{"compound": "wolframite-type gallium tantalate", "space_group": "P2/c", "system": "+2% biaxial (010) strain at constant perpendicular cell length", "method": "GGA-PBEsol", "average in-plane stress (tensile positive) [GPa]": 9.136}
{"compound": "Nb-Rh compound NbRh", "space_group": "P4/mmm", "method": "r²SCAN", "volume per atom [Å³ per atom]": 16, "measured": "volume 15.38 Å³/atom (diffraction)"}
{"compound": "InPSTe2", "space_group": "Imm2", "system": "at p = 0.5 GPa", "method": "GGA-PBEsol", "remark": "doubtful: it relaxed to a cell whose proportions differ from the given one's by over 8%", "density of states N(E) averaged over approximately E_F ± 0.2 eV [states/eV per atom]": 0.422}
{"compound": "manganese cobalt telluride MnCo4Te6", "space_group": "R-3", "system": "(0001)-plane biaxial strain: -3%", "method": "HSE", "remark": "not the ground state", "net magnetization [μB/atom]": 0.7}